monoclinic InMn2O10V2 [C2/m]; PBE+U; magnetic moment per atom 0.47 μ_B/atom
Sr4MoCr3O12 [P4/mmm]; PBE+U; magnetic moment per atom 0.10 μ_B/atom
tetragonal Mn2Sb [P4/nmm], ferromagnetic (110) planes stacked antiferromagnetically; GGA-PBEsol; magnetic moment per atom 0.52 μ_B/atom; vs measured: Mn2Sb (P4/nmm): saturation moment per atom = 0.633 μB
MnCo3 [P2/m]; GGA-PBEsol; magnetic moment per atom 2.06 μ_B/atom; vs measured: Co0.75Mn0.25 (alloy, Fm-3m): saturation moment per atom = 0.5 μB (magnetisation)
tetragonal FeTe [P4/nmm]; rVV10; magnetic moment per atom 0.98 μ_B/atom
monoclinic CrN2Ta [Cm], constrained to the CrMoN2 lattice; GGA-PBEsol; magnetic moment per atom 0.08 μ_B/atom
orthorhombic MoNbO8V2 [Pmmm], under biaxial strain of +0.8% in the (001) plane; GGA-PBE; magnetic moment per atom 0.33 μ_B/atom
hexagonal Br3CsV [P6_3/mmc], under biaxial strain of +3% in the (10-10) plane; RPBE (remark: not the ground state); magnetic moment per atom 0.60 μ_B/atom
L10 MnPd [P4/mmm], [100]–[001] shear strain: +1.5%; WC; magnetic moment per atom 0.00 μ_B/atom
cubic Ni [Fm-3m]; GGA-PBE; magnetic moment per atom 0.63 μ_B/atom; vs measured: saturation moment per atom = 0.6 μB (bulk value)
SbSe4V, two-dimensional (2D) nanosheet, uniaxial strain of +1.6% in the sheet plane, transverse to the shortest primitive vector, no Poisson relaxation; HSEsol; magnetic moment per atom 0.26 μ_B/atom
orthorhombic Fe2Mn [Fmmm], under biaxial strain of -1.5% in the (001) plane; r²SCAN; magnetic moment per atom 1.81 μ_B/atom
cubic VZr [Pm-3m]; GGA-PBEsol (remark: not the ground state); magnetic moment per atom 0.96 μ_B/atom
monoclinic NbO8Ti3 [C2/m], +2.4% (001) biaxial strain, out-of-plane dimension fixed; GGA-PBE; magnetic moment per atom 0.07 μ_B/atom
B20 GeMn; LDA; magnetic moment per atom 1.03 μ_B/atom; vs measured: saturation moment per atom = 1 μB (cubic B20 (FeSi type), ceramic, high-field magnetisation)
HfS4V, two-dimensional (2D) nanosheet; HSEsol; magnetic moment per atom 0.17 μ_B/atom
hexagonal Fe3Te3Tl [P6_3/m]; GGA-PBE; magnetic moment per atom 0.88 μ_B/atom
RuRh [Cmmm], on the lattice of RuAg; GGA-PBE; magnetic moment per atom 0.39 μ_B/atom
orthorhombic CrNiO4 [Cmcm], uniaxial strain ε = -0.5% along [100]; GGA-PBEsol; magnetic moment per atom 0.33 μ_B/atom
tetragonal AgCoCu6 [P4/mmm], under biaxial strain of -3% in the (001) plane; GGA-PBE; magnetic moment per atom 0.15 μ_B/atom
cubic CoFeMnSn [F-43m]; r²SCAN; magnetic moment per atom 1.51 μ_B/atom; vs measured: saturation moment per atom = 1.025 μB (5 K, SQUID-VSM magnetometry)
S6SnV2, two-dimensional (2D) nanosheet, constrained to the SnPt2S6 lattice; WC; magnetic moment per atom 0.12 μ_B/atom
orthorhombic CoO2Sn [Pmmm]; MS2; magnetic moment per atom 0.00 μ_B/atom
spinel CdCr2S4 [Fd-3m]; r²SCAN; magnetic moment per atom 0.86 μ_B/atom; vs measured: saturation moment per atom = 0.86 μB (spinel)